Ca-Pd-Zn-Al compound CaPd4Zn2Al in R-3m, rhombohedral by DFT (r2SCAN) => mean atomic volume 16.5 Å³/atom
W-Ni-Pt compound W2Ni3Pt4 in C2/m, monoclinic by DFT (r2SCAN) => mean atomic volume 13.7 Å³/atom
aluminum fluoride in Cmmm, orthorhombic by DFT (r2SCAN) => mean atomic volume 12.4 Å³/atom; vs measured: AlF3 (R-3c): volume = 10.90 Å³/atom (diffraction)
calcium zirconate in R-3c, rhombohedral by DFT (r2SCAN) => mean atomic volume 13.2 Å³/atom; vs measured: CaZrO3 (Pm-3m): volume = 12.99 Å³/atom (diffraction)
radium lanthanum platinum oxide (Ra2LaPtO6) in Fm-3m, cubic by DFT (r2SCAN) => mean atomic volume 16.2 Å³/atom
Li3TeI in P21/m, monoclinic by r2SCAN+rVV10 => mean atomic volume 27.0 Å³/atom
Co-Ni compound CoNi in C2, monoclinic by DFT (r2SCAN) => mean atomic volume 10.6 Å³/atom
strontium plutonium ruthenium oxide (SrPuRuO6) in P-31c, trigonal by DFT (r2SCAN) => mean atomic volume 15.1 Å³/atom